DFT results

| crystal | space group | system | functional | remark | result | experiment |
|---|---|---|---|---|---|---|
| InGaMgO4 | R3m | - | GGA-PBE | doubtful: it includes the strain energy of another functional's geometry | formation enthalpy -1.9 eV per atom | - |
| ordered Mg0.5Zn0.5O | P4/mmm | - | SevenNet-0 (machine-learned potential) | - | formation enthalpy -2.0 eV per atom | - |
| (001)-oriented rock-salt barium selenide surface | - | 9.8 Å film | HSE06@PBE | - | calculated VBM–CBM gap 2.8 eV | bulk BaSe (NaCl type, Fm-3m): band gap 3.42 eV (single crystal, 2 K, indirect, X conduction band to Γ valence band) |
| Hf2TaWC3 | R3m | substitutional Nb on the Ta site, 1 in 4 | RPBE | doubtful: it includes the strain energy of another functional's geometry | substitutional energy 0.2 eV | - |
| (100)-oriented K3AuGe4 surface | Pmmn | 16.4 Å film | GGA-PBEsol | - | CBM depth below vacuum 2.8 eV | - |
| (010)-oriented SnGe2SeTe2 surface | Cm | 4.2 Å film | HSE06@PBE | - | ionization energy 4.7 eV | - |
| GaAl5P6 | P3m1 | neutral Al-on-P antisite (site 5 of 6), 36-atom cell | r²SCAN | doubtful | total spin magnetic moment of the cell 0.250 μ_B; largest atomic spin magnetic moment 0.023 μ_B | - |
| ZrTe5 (zirconium pentatelluride) | Cmcm | two-dimensional structure, 1 layer | r2SCAN+D3(BJ) | - | mean nearest-neighbour distance 2.886 Å; z_max − z_min of the atomic positions 5.415 Å; cell length a 4.033 Å; unit-cell edge length b 13.72 Å | - |
| NbMoS4 | P-3m1 | - | PBE+D3(BJ) | - | cell length a 3.224 Å; cell length c 23.90 Å | - |
| Mg2ZnO3 | Cc | neutral O monovacancy (site 2 of 3), 36-atom cell, from the pure elements | GGA-PBEsol | - | defect formation energy 5.4 eV | - |
| (100)-oriented tetragonal strontium titanate surface | - | 8.2 Å film | SevenNet-l3i5 (machine-learned potential) | - | E_surf 1.0 J m-2 | - |
| InSc3N4 | Pmm2 | neutral In vacancy, 32-atom cell | r²SCAN | - | average outward relaxation of the first-neighbor shell around the defect 0.130 Å; maximum atomic displacement in the host lattice 0.204 Å | - |
| (010)-oriented Ba2Sn surface | Pnma | 11.4 Å film | HSE03 | - | ionization energy 2.5 eV | - |
| (110)-oriented AuIn surface | P4/mmm | 15.6 Å film | WC | doubtful: it includes the strain energy of another functional's geometry | E_surf 0.5 J m-2 | - |
| Mg4ZrGeO8 | I-4 | - | r²SCAN | - | mixing enthalpy with respect to I-42d Mg2GeO4 and I-42d Mg2ZrO4 20.16 meV/atom | - |
| (111)-oriented face-centered cubic gold surface | - | 16.5 Å film | GGA-PBEsol | - | mean nearest-neighbour distance 2.880 Å; distance between the top and bottom atomic planes of the slab 14.17 Å; smallest interatomic separation 2.879 Å | - |
| rutile-type silica | - | - | HSE06@PBE | - | calculated VBM–CBM gap 7.2 eV | optical gap 8.75 eV (single crystal, 290 K, optical absorption threshold) |
| NiSi2 (nickel disilicide) | Fm-3m | (111) facet, 15.6 Å film | GGA-PBE | - | workfunction 4.5 eV | NiSi2 (Fm-3m): work function 5.03 eV |
| PaSO | F-43m | substitutional As on the S site, 1 in 8 | r²SCAN | - | DOS near EF (about ±0.4 eV) 1.400 states/eV per atom | - |
| Li3TlTeSe2 | P4/mmm | - | revPBE | - | formation enthalpy -0.6 eV per atom | - |
| tetrataenite (NiFe) | - | (110) facet, 8.7 Å film | r²SCAN | - | net spin moment 1.8 μB per atom | - |
| ScAgSn | P31m | - | r2SCAN+SOC | - | DOS near EF (about ±0.4 eV) 0.256 states/eV per atom | - |
| InAlS3 | Cm | two-dimensional structure, 2 layers | HSE06@PBE | doubtful | ionization energy 7.1 eV | - |
| Au3AgIn | P3m1 | (11-20) surface, 9.2 Å film | GGA-PBE | - | workfunction 4.6 eV | - |
| Hf2TiVO8 | Cm | - | r²SCAN | - | formation enthalpy -3.4 eV per atom | - |
| shandite Rh3Sn2S2 | R-3m | substitutional Bi on the S site, 1 in 8 | r²SCAN | - | substitutional energy 1.9 eV | - |
| (11-20)-oriented WC-type vanadium nitride surface | - | 8.1 Å film | GGA-PBEsol | - | workfunction 4.2 eV | VN (Fm-3m): work function 3.56 eV |
| HfSeTe | - | sheet | rSCAN | - | CBM depth below vacuum 4.8 eV | - |
| (111)-oriented alpha-lithium oxide surface | - | 13.2 Å film | MACE-MPA-0 (machine-learned potential) | - | E_surf 0.4 J m-2 | - |
| (100)-oriented Ni3Fe surface | Pmmn | 8.0 Å film | r²SCAN | - | net spin moment 1.3 μB per atom | - |
| (001)-oriented tetragonal tungsten disilicide surface | - | 15.6 Å film | GGA-PBE | - | workfunction 4.5 eV | WSi2 (I4/mmm): work function 4.62 eV |
| (010)-oriented NiCu2 surface | Immm | 7.0 Å film | vdW-DF-cx | - | DOS near EF (about ±0.2 eV) 0.837 states/eV per atom | - |